Computed values

According to DFT-r2SCAN, the barium copper phosphide Ba₂Cu₃P in Pmm2, No. 25 has a density of states within about 0.2 eV of the Fermi level of 0.413 states/eV per atom, a Drude plasma energy (mean over directions) of 3.355 eV and a resistivity times mean free path, ρλ (mean over directions) of 22.73 10⁻¹⁶ Ω m².
At the DFT-r2SCAN level, the hafnium molybdenum nitride HfMo₂N in Cmmm, No. 65 shows a density of states within about 0.2 eV of the Fermi level of 0.721 states/eV per atom, a mean Fermi velocity of 3.720 10⁵ m/s, a Drude plasma energy (mean over directions) of 5.174 eV and a resistivity times mean free path, ρλ (mean over directions) of 8.858 10⁻¹⁶ Ω m².
According to SOGGA11, wurtzite boron phosphide in P6₃mc, No. 186 (-3.6% uniaxial strain along [0001], other dimensions held) has a static dielectric constant of 10. Experiment gives unstrained BP (phase not stated) a static permittivity of 11 (zero frequency).
At the DFT-PBEsol level, the titanium copper germanide Ti₂CuGe in P4/mmm, No. 123 shows a density of states within about 0.2 eV of the Fermi level of 0.997 states/eV per atom, a mean Fermi velocity of 2.641 10⁵ m/s, a shear modulus (Hill average) of 51.51 GPa, a Young's modulus (Hill average) of 138.1 GPa, an elastic constant C11 of 184.4 GPa and an elastic constant C12 of 103.2 GPa.
According to DFT-HSE06, trigonal barium disilicide in P-3m1, No. 164 (+5.4% shear strain between [0001] and [1-100]) (remark: without LO-TO splitting) has a highest zone-center phonon of 422 cm-1. In the lab, BaSi2 (orthorhombic, Pnma) shows a highest zone-centre phonon of 486 cm⁻¹ (film, Raman microscopy).
According to PET-OMat-S (machine-learned potential), the rubidium sodium indium silicide RbNaIn₂Si₂ in P4mm, No. 99 has a lowest optical phonon at the zone centre (negative if imaginary) of 56.40 cm⁻¹.
According to DFT (LDA), Na2O in Fm-3m has a bulk modulus of 58 GPa. In the lab, Na2O (Fm-3m) shows a bulk modulus of 55.6 GPa (synchrotron powder X-ray diffraction in a diamond anvil cell).
According to OFR2, intermetallic Li₂HfZn₃ in P4/mmm, No. 123 has a volume of 15 Å³/atom.
According to DFT-r2SCAN, intermetallic NiPd₃Co₄ in C222, No. 21 has a lowest optical phonon at the zone centre (negative if imaginary) of 71.66 cm⁻¹.
According to DFT (LDA), MgZn₂SeTe₂ in Imm2, No. 44 (+6.75% shear strain between [100] and [010]) has a calculated smallest direct gap of 1.249 eV.
At the DFT-r2SCAN level, SnAgGe in F-43m (on the lattice of SnPtGe) shows a lowest optical phonon at the zone centre (negative if imaginary) of 121.9 cm⁻¹.
According to PET-OMat-S (machine-learned potential), SnSi4 in C2/m has a mean lattice thermal conductivity at 300 K of 33.63 W/(m K) and a mean lattice thermal conductivity at 300 K with a single isotope of each element of 36.23 W/(m K).
According to r2SCAN+D3(BJ), Zn₂F₃I in Cm, No. 8 (remark: doubtful) has a hole mass (harmonic mean over directions) of 1.225 m_e.
According to MACE-MPA-0 (machine-learned potential), intermetallic V₆Nb in R-3, No. 148 has a lowest optical phonon at the zone centre (negative if imaginary) of 117.7 cm⁻¹.
At the DFT-r2SCAN level, the tantalum molybdenum silicide TaMoSi in P-62m, No. 189 shows a density of states within about 0.2 eV of the Fermi level of 0.322 states/eV per atom.
According to PET-OMAD-S (machine-learned potential), Ba3CaTe4 in Cmmm (remark: without LO-TO splitting) has a highest zone-center phonon of 151 cm-1.
According to HISS, WSCl4 in P-1 (at 1.5 GPa) has a calculated smallest direct gap of 3.076 eV.
At the WC level, Li6AsO5I in F-43m shows a formation energy of -1.9 eV/atom.
According to DFT-HSE06, intermetallic Ta₂Ti₃Ni in R-3m, No. 166 has a density of states within about 0.2 eV of the Fermi level of 0.445 states/eV per atom.
According to SOGGA11, NaLiGeF₆ in P312, No. 149 has a mean electronic relative permittivity of 1.853, a long-wavelength refractive index (mean over directions) of 1.361 and a birefringence (extraordinary less ordinary index) of -0.027.
At the r2SCAN+rVV10 level, NbMoSe₃Te in P3m1, No. 156 (remark: doubtful: two programs disagree under rVV10) shows a density of states within about 0.2 eV of the Fermi level of 0.196 states/eV per atom and a largest spin moment on one atom of 0.526 μB.
According to rev-vdW-DF2, intermetallic Nb₈Sn in Fmmm, No. 69 (remark: doubtful: it includes the strain energy of another functional's geometry) has a formation energy of 0.0 eV/atom.
At the DFT-PBEsol level, zirconium germanate in I4₁/a, No. 88 (at 5 GPa) shows a bulk modulus of 246 GPa. As measured, ZrGeO4 (I41/a) at ambient pressure has a bulk modulus of 238 GPa.
At the r2SCAN+rVV10 level, the platinum lead germanide Pt₁₀PbGe in P-1, No. 2 shows a density of states within about 0.4 eV of the Fermi level of 0.726 states/eV per atom.